DFT results

## InSb3S6 (R3m, #160)
PBE+D3(BJ) results
atomic volume: 23 Å³ per atom

## ZrS3 (P21/m), +1% biaxial strain in the (001) plane
r2SCAN+D3(BJ) results
atomic volume: 21 Å³ per atom

## ZnIn6SiN8 (P3m1)
PBE results
atomic volume: 14 Å³ per atom

## CsAlO2 (Fd-3m)
PW91 results
atomic volume: 17 Å³ per atom
experimental value: volume = 16.60 Å³/atom (diffraction)

## pyrite-type CdSe2
PBEsol results
atomic volume: 24 Å³ per atom

## Pt2Ni6GeSi7 (Pm, #6), biaxial ε_∥ = -1%, (001) plane
r²SCAN results
atomic volume: 13 Å³ per atom

## InGaPAs (Pm, #6), biaxial ε_∥ = +3%, (100) plane
PET-OMat-S (machine-learned potential) results
atomic volume: 26 Å³ per atom

## TiHfSi (P6_3/mmc, #194)
WC results
atomic volume: 16 Å³ per atom

## YRh2Si2 (I4/mmm, #139)
revTPSS results
atomic volume: 16 Å³ per atom

## Ag2Ga2SeS3 (Cm, #8), ordered, space group P1, 67% unlike pairs
MACE-MPA-0 (machine-learned potential) results
atomic volume: 23 Å³ per atom

## GeTe (F-43m)
r²SCAN results
atomic volume: 38 Å³ per atom
experimental value: GeTe (Fm-3m): volume = 27.27 Å³/atom (diffraction)

## AuSe (P63/mmc)
PBE+D3(BJ) results
atomic volume: 21 Å³ per atom
experimental value: volume = 19.81 Å³/atom (diffraction)

## indium monosulfide (P6_3/mmc, #194), wurtzite-type initial configuration
r2SCAN+rVV10 results
atomic volume: 27 Å³ per atom
experimental value: InS (Pnnm): volume = 23.29 Å³/atom (diffraction)

## 4H diamond (carbon) (P6_3/mmc, #194)
CHGNet 0.3.0 (machine-learned potential) results
atomic volume: 6 Å³ per atom
experimental value: C (Fd-3m): volume = 5.67 Å³/atom (323 K, diffraction)

## In5GaSe5S (P3m1)
PBEsol+D3 results
atomic volume: 27 Å³ per atom

## YCoC2 (Amm2, #38)
PBE results
atomic volume: 12 Å³ per atom

## MoW3S8 (R3m), -1.5% biaxial strain in the (0001) plane
GFN1-xTB (tight binding) results
atomic volume: 17 Å³ per atom

## rock-salt lead selenide (Fm-3m, #225)
r²SCAN results
atomic volume: 29 Å³ per atom
experimental value: volume = 28.67 Å³/atom (298 K, diffraction)

## CsHgBr3 (P6_3/mmc, #194)
PBEsol results
atomic volume: 35 Å³ per atom
experimental value: CsHgBr3 (P32): volume = 37.04 Å³/atom (296 K, diffraction)

## CdZnSSe (P3m1, #156), biaxial ε_∥ = +1.2%, (0001) plane
Stillinger-Weber (force field) results
atomic volume: 24 Å³ per atom

## PtIrGe2 (Pmc21), -0.8% biaxial strain in the (001) plane
PBEsol results
atomic volume: 16 Å³ per atom

## lanthanum hexaboride (Pm-3m, #221), at 2.5 GPa
r2SCAN+D3(BJ) results
atomic volume: 10 Å³ per atom
experimental value: LaB6 (Pm-3m) at ambient pressure: volume = 10.26 Å³/atom (diffraction)

## cubic perovskite lead metastannate (Pm-3m, #221)
optB88-vdW results
atomic volume: 14 Å³ per atom
experimental value: PbSnO3 (Fd-3m): volume = 15.39 Å³/atom (diffraction)

## Hf3Zr2N5 (R-3m, #166)
PBE results
atomic volume: 12 Å³ per atom